Simulation summary

compound & space group & system & theory & remark & result & experimental value \\
\hline
Cu3Te2 & R32 & lattice parameters set to Pd3Te2 values & HISS & - & calculated Eg 0.00 eV & - \\
Ta2Co & I4/mcm & -1% biaxial strain in the (001) plane & DFT (r2SCAN) & - & relative change in the (001) interplanar spacing 0.767 % & - \\
L12 Fe3Ga & - & under biaxial strain of -1% in the (001) plane & LAK & - & net magnetic moment μ 1.98 μB/atom & - \\
InScTe3 & Cmc21 & - & optB88-vdW & - & calculated Eg 0.46 eV & - \\
BaCuS3Sc & Cmcm & - & DFT (r2SCAN) & - & volume per atom 21.4 A^3/atom & - \\
Ca4GeS5 & I4 & under 2 GPa pressure & DFT-PBEsol & without LO-TO splitting & highest Γ-point phonon frequency 274 cm⁻¹ & - \\
ordered Cd0.25Zn0.75Se0.75Te0.25 & R3m & - & DSH & - & calculated Eg 1.99 eV & - \\
In4Al3Sb6As & R3m & - & DFT-PBEsol & - & calculated Eg 0.00 eV & - \\
Al4Bi2InP3 & R3m & - & hybrid DFT (HSE06) & - & calculated Eg 0.37 eV & - \\
La2NiRh3 & R-3m & - & DFT-PBEsol & - & unit-cell parameter a 5.404 Å; lattice constant c 12.45 Å; theoretical density 10.20 g/cm3; average nearest-neighbour interatomic distance 2.733 Å; average nearest-neighbor distance around Rh (CN = 12) 2.878 Å & - \\
titanium(IV) oxide(B) & - & +1.5% shear, axes [001] and [010] & MACE-MPA-0 (machine-learned potential) & - & strain-induced change in total energy 0.551 meV per atom; shear stress τ 0.959 GPa & - \\
Ga5N2PSb2 & R3m & - & rVV10 & - & mean density of states in a window of roughly ±0.2 eV centred on EF 0.253 states/eV per atom & - \\
Pb3S4Se2Sn3 & P3m1 & -1% axial strain in the [0001] direction & DFT-PBEsol & - & lowest ω_opt(Γ) (< 0 if imaginary) 30.40 cm⁻¹ & - \\
N2OTaY & Pmc21 & - & DFT (r2SCAN) & - & lowest ω_opt(Γ) (< 0 if imaginary) 90.80 cm⁻¹ & - \\
AgCoGa2Ni4 & I4/mmm & - & WC & doubtful: it includes the strain energy of another functional's geometry & alloy formation enthalpy from the P4/mmm parent compounds CoNi2Ga and AgNi2Ga 43.50 meV per atom & - \\
Al2CoCuPt & Cm & - & hybrid DFT (HSE06) & - & mean density of states in a window of roughly ±0.4 eV centred on EF 0.461 states/eV per atom & - \\
calcium carbonate (CaCO3) & Imm2 & - & hybrid DFT (HSE06) & - & volume per atom 12.1 A^3/atom & CaCO3 (R-3c): volume = 12.14 Å³/atom (diffraction) \\
AlIrV6 & Pm-3 & - & hybrid DFT (HSE06) & - & B0 228 GPa & - \\
Li4AgCl5 & R-3m & - & PBEsol+D3 & - & lowest ω_opt(Γ) (< 0 if imaginary) 54.82 cm⁻¹ & - \\
AgNi5 & Cmmm & lattice parameters set to Ni5In values & DFT-PBEsol & - & lowest ω_opt(Γ) (< 0 if imaginary) 129.3 cm⁻¹ & - \\
ordered Cs0.4Li0.6At & C2/m & - & optB88-vdW & - & volume per atom 42.4 A^3/atom & - \\
As4Ge3 & Fd-3m & - & r2SCAN+SOC & - & volume per atom 22.3 A^3/atom & - \\
Al3As2B2P3 & R3m & under biaxial strain of -1.5% in the (0001) plane & DFT-PBEsol & doubtful: the smearing may have much effect on the result; without LO-TO splitting & highest Γ-point phonon frequency 733 cm⁻¹ & - \\
ZrNbCSn & P-3m1 & - & DFT (r2SCAN) & - & ΔHf -0.71 eV per atom & - \\